DFT results

* lead bismuth mercury fluoride (PbBiHg2F7) [#63]: HSE06 volume 20.4 Å³ per atom
* barium samarium copper oxide (BaSmCu2O5) [#123]: r2SCAN volume 12.7 Å³ per atom
* Tm4IrHg3 [Im-3m]: r2SCAN volume 22.6 Å³ per atom
* BiOBr [Pnma]: r2SCAN+rVV10 volume 21.7 Å³ per atom; vs expt.: BiOBr (P4/nmm): volume 20.64 Å³/atom (diffraction)
* Zr4C2NH [#166]: r2SCAN+rVV10 volume 12.6 Å³ per atom
* hafnium nickel arsenide (HfNi4As2) [#136]: r2SCAN+rVV10 volume 12.9 Å³ per atom
* zirconium molybdenum sulfide (Zr3Mo2S10) [#149]: r2SCAN+rVV10 volume 21.5 Å³ per atom
* silver cerium bromide (Ag2CeBr6) [#162]: r2SCAN+rVV10 volume 29.3 Å³ per atom
* CSbSc3 [#221]: r2SCAN volume 18.4 Å³ per atom
* niobium iron antimonide (NbFeSb) [#216]: PBE volume 17.6 Å³ per atom
* Ba3VPt4 [I-43m]: r2SCAN volume 26.4 Å³ per atom
* beta-GaSe [P63/mmc]: r2SCAN+D4 volume 24.7 Å³ per atom; vs expt.: volume 24.13 Å³/atom (diffraction)
* Heusler AlPd2Sc [#225]: r2SCAN volume 15.9 Å³ per atom
* magnesium platinum phosphide (Mg2PtP) [#194]: PBEsol volume 16.8 Å³ per atom
* niobium osmium antimonide (NbOsSb) [#216]: r2SCAN volume 19.9 Å³ per atom
* SSc4Se4 [#87]: PBEsol volume 20.7 Å³ per atom
* calcium palladium titanium oxide (Ca2PdTiO6) [#11]: r2SCAN volume 11.3 Å³ per atom
* yttrium mercury chloride (Y4HgCl12) [#12]: r2SCAN+rVV10 volume 31.7 Å³ per atom
* lithium strontium phosphide (Li4SrP2) [#166]: r2SCAN+rVV10 volume 17.6 Å³ per atom
* B2 YRh [Pm-3m]: r2SCAN volume 19.9 Å³ per atom; vs expt.: volume 19.77 Å³/atom (diffraction)
* ytterbium zinc phosphide (YbZn2P2) [#164]: r2SCAN volume 18.4 Å³ per atom; vs expt.: volume 19.02 Å³/atom (diffraction)
* BrFSn [#31]: r2SCAN+rVV10 volume 22.6 Å³ per atom
* AsCuPSc [#129]: r2SCAN+rVV10 volume 15.8 Å³ per atom
* tantalum silicide (Ta2Si) [#140]: r2SCAN+rVV10 volume 15.9 Å³ per atom